DFT results

## CaCrSiO5 (space group No. 15)
r2SCAN+U results
atomic volume: 11.0 Å³/atom

## Cs2PtAs2 (space group No. 63)
r2SCAN meta-GGA results
atomic volume: 33.0 Å³/atom

## CaGe(PO4)2 (space group No. 15)
r2SCAN meta-GGA results
atomic volume: 11.5 Å³/atom
experiment: volume = 11.48 Å³/atom (293 K, diffraction)

## Rb6Tl8O6Te (space group No. 148)
r2SCAN+rVV10 results
atomic volume: 30.5 Å³/atom

## Th2V2Fe15 (space group No. 166)
r2SCAN meta-GGA results
atomic volume: 14.3 Å³/atom

## Pb2(BO3)I (space group No. 150)
r2SCAN meta-GGA results
atomic volume: 22.8 Å³/atom

## LuZnGa (space group No. 186)
r2SCAN meta-GGA results
atomic volume: 18.7 Å³/atom

## Cs3Mn2O8 (space group No. 166)
r2SCAN meta-GGA results
atomic volume: 19.7 Å³/atom

## SbOF (space group No. 29)
r2SCAN meta-GGA results
atomic volume: 16.5 Å³/atom
experiment: SbOF (Pnma): volume = 16.62 Å³/atom (diffraction)

## Ca2CoNi3 (space group No. 166)
r2SCAN meta-GGA results
atomic volume: 15.3 Å³/atom

## Rb2LiInF6 (space group No. 15)
r2SCAN meta-GGA results
atomic volume: 19.5 Å³/atom

## Ca3FeIrO6 (space group No. 167)
r2SCAN meta-GGA results
atomic volume: 11.9 Å³/atom

## Li7CuFe2O10 (space group No. 5)
r2SCAN meta-GGA results
atomic volume: 8.2 Å³/atom

## BeMoO4 (space group No. 82)
r2SCAN meta-GGA results
atomic volume: 19.1 Å³/atom

## BaGeH3 (space group No. 12)
HSE06 hybrid DFT results
atomic volume: 19.3 Å³/atom

## BaCaHg4P4 (space group I-4m2)
r2SCAN meta-GGA results
atomic volume: 28.2 Å³/atom

## MgCd2Fe3O8 (space group No. 12)
r2SCAN+U results
atomic volume: 11.8 Å³/atom

## Rh5Pt2Al6 (space group R-3m)
r2SCAN meta-GGA results
atomic volume: 13.6 Å³/atom

## Ac2NiH6 (space group No. 11)
r2SCAN meta-GGA results
atomic volume: 14.1 Å³/atom

## Ni3Sn (space group Pmmn)
r2SCAN meta-GGA results
atomic volume: 12.5 Å³/atom
experiment: Ni3Sn (Fm-3m): volume = 13.37 Å³/atom (diffraction)

## TlLu2CuS4 (space group No. 160)
r2SCAN+rVV10 results
atomic volume: 21.8 Å³/atom

## PbPt2O6 (space group Pnnm), no spin
r2SCAN meta-GGA results
atomic volume: 12.3 Å³/atom

## LuZnBiO (space group No. 129)
HSE06 hybrid DFT results
atomic volume: 19.9 Å³/atom

## LiMnVO5 (space group R32)
r2SCAN+U results
atomic volume: 11.5 Å³/atom

## CoBe5 (space group F-43m)
DFT (PBE) results
atomic volume: 8.1 Å³/atom

## CaSiN2 (space group No. 152)
r2SCANh results
atomic volume: 12.1 Å³/atom
experiment: CaSiN2 (Pbca): volume = 12.11 Å³/atom (150 K, diffraction)

## UNpReB6 (space group No. 55)
r2SCAN meta-GGA results
atomic volume: 10.8 Å³/atom

## Pt6Sn2Si (space group No. 189)
r2SCAN meta-GGA results
atomic volume: 16.5 Å³/atom

## TiMnGa (space group No. 74)
r2SCAN meta-GGA results
atomic volume: 15.0 Å³/atom

## Y2Te3 (space group No. 166), spin polarization neglected
r2SCAN+rVV10 results
atomic volume: 34.6 Å³/atom

## Ca3Y2Te6 (space group R-3m)
r2SCAN+rVV10 results
atomic volume: 33.2 Å³/atom

## Mn3O(CN2)2 (space group No. 166)
r2SCAN meta-GGA results
atomic volume: 11.1 Å³/atom